Y<sub>2</sub>Co<sub>2</sub>RhSi (yttrium cobalt rhodium silicide) in C2/m
functional: HSE06
remark: without LO-TO splitting
ω<sub>max</sub>(Γ): 333 cm^-1

ScInS<sub>3</sub> (scandium indium sulfide) in P2<sub>1</sub>/m
functional: GLLB-SC
calculated E<sub>gap</sub>: 3.3 eV

Ti<sub>3</sub>Pt<sub>3</sub>Pb<sub>2</sub>Si (titanium platinum lead silicide) in P3m1
functional: r²SCAN
remark: doubtful: two programs disagree under PBEsol
CBM effective mass: 1.41 m₀

ScNbC2 in R-3m
functional: PBEsol
bulk modulus K: 239 GPa

Ga<sub>2</sub>AlPAs<sub>2</sub> in I-4m2
functional: r²SCAN
V/N: 22 A^3/atom

LaHfNbO<sub>6</sub> (lanthanum hafnium niobium oxide) in P-31c, -0.5% biaxial strain in the (0001) plane
functional: PBEsol
calculated minimum direct band gap: 3.842 eV

Pb4GeSn3 in Cmm2, +3.6% uniaxial strain along [001]
functional: LDA
lowest zone-center optical phonon frequency (negative if imaginary): 20.84 cm^-1

ordered Cd<sub>0.2</sub>Zn<sub>0.8</sub>Se<sub>0.4</sub>Te<sub>0.6</sub> in R3m
functional: HISS+SOC
calculated E<sub>gap</sub>: 1.1 eV

Ba<sub>2</sub>ZrSnO<sub>6</sub> (barium zirconium tin oxide) in Fm-3m
functional: PBEsol
calculated minimum direct band gap: 4.210 eV
observed: BaZr0.5Sn0.5O3 (alloy, Pm-3m): band gap = 4.2 eV (UV-vis diffuse reflectance at room temperature)

CsKAgF5 in Pmmm
functional: PET-MAD-S 1.6 (machine-learned potential)
Debye temperature from elastic constants: 158.3 K

ordered Zn<sub>0.5</sub>Cd<sub>0.25</sub>Hg<sub>0.25</sub>S<sub>0.75</sub>Se<sub>0.25</sub> in Amm2
functional: r²SCAN
calculated minimum direct band gap: 0.980 eV

ordered Sn<sub>1.5</sub>Ge<sub>1.5</sub>Pb<sub>2</sub> in R3m
functional: r²SCAN
remark: without LO-TO splitting
ω<sub>max</sub>(Γ): 203 cm^-1

Mg4PdSn in I422, on the lattice of Mg4PdAl
functional: LDA
average DOS within approximately ±0.2 eV of the Fermi level: 0.409 states/eV per atom

Hg5SeTe4 in I-4
functional: LDA
enthalpy of formation: -0.1 eV atom⁻¹

Cu-Mg-Al compound Cu<sub>6</sub>MgAl in Fm-3m
functional: HSE06
V/N: 13 A^3/atom

Pb2Sn2TeSSe2 in Pm
functional: HSE06
V/N: 30 A^3/atom

TiNbAs (titanium niobium arsenide) in P4/nmm
functional: PBEsol
remark: doubtful: the cell is unstable against strain in DFT
elastic stiffness constant C<sub>11</sub>: 166.5 GPa
elastic stiffness constant C<sub>12</sub>: 212.5 GPa
elastic stiffness constant C<sub>13</sub>: 91.45 GPa
elastic stiffness constant C<sub>33</sub>: 344.9 GPa
elastic stiffness constant C<sub>44</sub>: 60.92 GPa

MgCu<sub>2</sub>SiSe<sub>4</sub> in Pmn2<sub>1</sub>, +2.4% uniaxial strain along [010]
functional: LDA
V/N: 21 A^3/atom
observed: unstrained MgCu2SiSe4 (Pmn21): volume = 21.98 Å³/atom (293 K, diffraction)

Hf<sub>3</sub>NbN<sub>4</sub> (hafnium niobium nitride) in Pmm2
functional: SevenNet-0 (machine-learned potential)
lowest zone-center optical phonon frequency (negative if imaginary): 76.12 cm^-1

Ba-Ir-Cu compound BaIr<sub>2</sub>Cu in R3m, -1.2% biaxial strain in the (0001) plane
functional: r²SCAN
out-of-plane strain ε<sub>⊥</sub> for the (0001) orientation: 0.431 %

Fe-Pt-Pd compound Fe<sub>2</sub>PtPd in P4/mmm, +0.8% biaxial strain in the (001) plane
functional: LDA
average DOS within approximately ±0.2 eV of the Fermi level: 0.726 states/eV per atom
average v<sub>F</sub>: 4.105 10⁵ m/s
spin polarization ratio near the Fermi energy: -29.84 %
highest spin magnetic moment among all atomic sites: 2.721 μB
E<sub>strained</sub> − E<sub>unstrained</sub>: 1.474 meV/atom
mean biaxial stress (tension positive): 2.323 GPa

W3Fe in R-3m
functional: vdW-DF
average DOS within approximately ±0.4 eV of the Fermi level: 0.677 states/eV per atom
highest spin magnetic moment among all atomic sites: 2.028 μB

ZrPtCoZn in I-4m2
functional: optB88-vdW
magnetic moment per atom: 0.3 μB/atom

Cu<sub>2</sub>HgIn<sub>2</sub>SeS<sub>4</sub> in Cm
functional: PBEsol
enthalpy of formation: -0.4 eV atom⁻¹